Calculated properties

With r2SCAN, we obtain for Sc2CdGa in Fm-3m a density of 5.597 g/cm^3, an average distance from each atom to its closest neighbor of 2.971 Å, a lattice constant a of 6.860 Å and an average of the 8 shortest interatomic distances from the Cd site of 2.971 Å. Calculations on La2Ag3AuSi4 in C222, no. 21 (pressurized to 1.5 GPa) with r2SCAN+SOC yield a volume of 19 Å³ per atom. Calculations on spinel nickel germanate with optB86b-vdW yield a net magnetization of 0.6 μB/atom. Calculations on WMo2Si6 in C222 with PBEsol yield a Hill shear modulus of 159.0 GPa, an E_VRH of 386.4 GPa, a Hill-averaged Poisson ratio of 0.215, a v_L (polycrystal) of 7.608 km/s, a shear sound speed (polycrystalline) of 4.585 km/s and a Debye temperature Θ_D from the average sound velocity of 637.5 K. With HSE06, we obtain for gallium phosphate in Cmcm, no. 63 (using the GaVO4 cell parameters) a calculated E_g^dir of 4.314 eV. As measured, unstrained GaPO4 (P3121) has a band gap of 7.1 eV. With HSE06, we obtain for Ba2AuSb in R-3m, no. 166 a calculated bandgap energy of 1.0 eV. Calculations on SrC2N2Se2 in C2/c, no. 15 with r2SCAN (remark: doubtful) yield a conduction-band effective mass of 1.37 m₀. With PBEsol, we obtain for RbBa2SbO in P4/mmm a volume of 31 Å³ per atom. Calculations on iridium monoboride in Cmcm, no. 63 with LDA yield an average DOS within approximately ±0.2 eV of the Fermi level of 0.193 states/eV per atom and an average Fermi velocity of 6.022 10⁵ m/s. With DSH, we obtain for RbCaH2F in P4/mmm, no. 123 (uniaxial strain ε = +0.8% along [100]) a calculated bandgap energy of 6.2 eV. Calculations on Al2Se5 in I4/m, no. 87 with LDA (remark: doubtful) yield a harmonic average of the effective mass of holes over crystal directions of 1.047 m₀. Calculations on Na2SnSTe2 in P3m1, no. 156 with PBEsol yield an elastic constant C11 of 38.87 GPa, an elastic constant C12 of 33.95 GPa, an elastic constant C13 of 20.23 GPa, an elastic constant C33 of 51.28 GPa and an elastic constant C44 of 17.81 GPa.